DFT results

1. PbZnCu₂Se₄ in I4̄, pressurized to 6 GPa: DFT-r2SCAN lowest zone-center optical phonon frequency (negative if imaginary) 47.95 cm^-1
2. W₂CaBaS₈ in I4̄: TASK electron effective mass m* 1.17 m₀
3. InAlB2P4 in Pmm2, at 2.5 GPa: DFT-HSE06 lattice constant a 3.497 Å, lattice parameter b 7.001 Å, c lattice constant 5.345 Å, mass per unit volume 3.646 g/cc, avg. NN distance rNN 2.125 Å, d_min(B–first shell) 2.031 Å
4. BaCaAg2As2 in P-3m1: DFT-PBEsol elastic stiffness coefficient c44 31.45 GPa, Poisson's ratio from the Hill-averaged bulk and shear moduli 0.253, longitudinal wave velocity of the polycrystalline aggregate 4.013 km s⁻¹, isotropic aggregate VS 2.308 km s⁻¹, Debye temperature from elastic wave velocities 264.8 K
5. Ba₃As₂P in P6̄2m: optB88-vdW calculated lowest direct bandgap 0.436 eV
6. Mg₃N₂ (magnesium nitride) in P6₃/mmc, -2.25% equibiaxial strain in (0001), other strain components zero: DFT-PBEsol lowest zone-center optical phonon frequency (negative if imaginary) 135.9 cm^-1
7. GaB₂As₃ in P3m1, with the lattice vectors of GaB₂P₃: DFT-HSE06 (remark: doubtful) calculated lowest direct bandgap 1.566 eV
8. Cu₂Nb in I4/mmm: PET-OMat-S (machine-learned potential) elastic stiffness coefficient c44 92.95 GPa, Poisson's ratio from the Hill-averaged bulk and shear moduli 0.332, longitudinal wave velocity of the polycrystalline aggregate 5.100 km s⁻¹, isotropic aggregate VS 2.557 km s⁻¹, Debye temperature from elastic wave velocities 354.1 K
9. W4Mo in C2/m: r2SCAN+SOC calculated bandgap energy 0.00 eV
10. ordered NbSe₀.₇₅S₁.₂₅ in Cm: r2SCAN+D3(BJ) lowest zone-center optical phonon frequency (negative if imaginary) 116.3 cm^-1
11. TlSiP in R3m: PET-OMAD-S (machine-learned potential) (remark: without LO-TO splitting) maximum zone-center phonon frequency (no LO-TO splitting) 448 cm^-1
12. PdAu₅ in R32: PBEsol+DMFT long-time d-shell moment in the paramagnet (maximum over sites) 0.018 μ_B, maximum short-time (τ = 0) d-shell moment 0.616 μ_B, quasiparticle mass enhancement 1/Z 1.009
13. Mg2ZnO3 in P-6m2: PET-OMAD-S (machine-learned potential) volume per atom 11.2 A^3/atom
14. AlInLi₂SeS₃ in P1, -0.8% (001) biaxial strain: M08-HX calculated lowest direct bandgap 5.972 eV
15. ordered Sc₀.₇₅Al₀.₂₅N in Pm3̄m, +4.5% equibiaxial strain in (001), other strain components zero: DFT-PBEsol energy relative to the unstrained structure 60.00 meV atom⁻¹, average in-plane stress (tensile positive) 18.14 GPa
16. RuSrP in P4/nmm, -0.8% (001) biaxial strain: DFT-HSE06 lowest zone-center optical phonon frequency (negative if imaginary) 82.90 cm^-1
17. Ni₂Ti₂Si in Immm: rev-vdW-DF2 (remark: doubtful: it includes the strain energy of another functional's geometry) formation energy from the elements -0.57 eV per atom
18. Au₃MgB in Pm3̄m: MACE-MPA-0 (machine-learned potential) volume per atom 16.6 A^3/atom
19. SnBaS₂ in Pm: DFT-PBEsol B0 42 GPa
20. Rh₅Ge₃ in Cmmm: optB88-vdW density of states within about 0.2 eV of the Fermi energy 0.422 states/eV per atom
21. HfCdMg₅O₈ in Immm: HSE06+BSE RI at 589 nm (incl. excitons) 1.946
22. Na3As-type potassium arsenide: DFT-r2SCAN volume per atom 37.2 A^3/atom [observed: volume = 36.99 Å³/atom (diffraction)]
23. Sb₃AlSe₂S₂Te₂ in Cm: HSE06+D3(BJ) calculated lowest direct bandgap 1.382 eV
24. AuCu3 in Pmmm: DFT-r2SCAN lattice constant a 2.700 Å, lattice parameter b 3.565 Å, c lattice constant 5.430 Å, mass per unit volume 12.31 g/cc, avg. NN distance rNN 2.542 Å